r²SCAN predicts that LuSb2O4Cl [P4/mmm] has an average volume per atom of 15 Å^3/atom.
MACE-MPA-0 (machine-learned potential) predicts that TiZrV2Si2 [No. 107] has an average volume per atom of 15 Å^3/atom.
HISS predicts that Mg6Ga3Si2Ge [No. 5] (under biaxial strain of -0.8% in the (001) plane) has an average volume per atom of 19 Å^3/atom.
SevenNet-0 (machine-learned potential) gives ScHfO [P4/nmm] an average volume per atom of 15 Å^3/atom.
HSE gives ScAl3AsS3 [No. 71] an average volume per atom of 18 Å^3/atom.
HSE predicts that PdAgO2 [Pmmm] has an average volume per atom of 14 Å^3/atom.
As measured, YBi2O4Br (P4/mmm) has a volume of 17.10 Å³/atom (diffraction). r²SCAN predicts that YBi2O4Br [No. 123] has an average volume per atom of 17 Å^3/atom.
When unstrained InN (P63mc) is measured, the volume is 15.39 Å³/atom (diffraction). optB88-vdW predicts that zinc blende indium nitride (under biaxial strain of -0.8% in the (001) plane) has an average volume per atom of 16 Å^3/atom.
DFT-LDA gives potassium tribromide [No. 166] an average volume per atom of 42 Å^3/atom.
GGA-PBEsol gives La2ScInO [P4/mmm] an average volume per atom of 23 Å^3/atom.
PET-OMAD-S (machine-learned potential) predicts that TaNbCo4Al6 [No. 139] (under biaxial strain of -1% in the (100) plane) has an average volume per atom of 13 Å^3/atom.
r²SCAN predicts that Cu2GaBTe4 [I-4] (+1% uniaxial strain along [100]) has an average volume per atom of 25 Å^3/atom.
r²SCAN+rVV10 predicts that Ir4S3OCl4 [No. 156] has an average volume per atom of 19 Å^3/atom.
When ZnV2O4 (Fd-3m) is measured, the volume is 10.62 Å³/atom (diffraction). GGA-PBEsol gives normal spinel ZnV2O4 (remark: not the ground state) an average volume per atom of 10 Å^3/atom.
optPBE-vdW predicts that Ca6PtAg [Amm2] has an average volume per atom of 32 Å^3/atom.
AM05 predicts that Mn2FeGa [No. 123] has an average volume per atom of 12 Å^3/atom.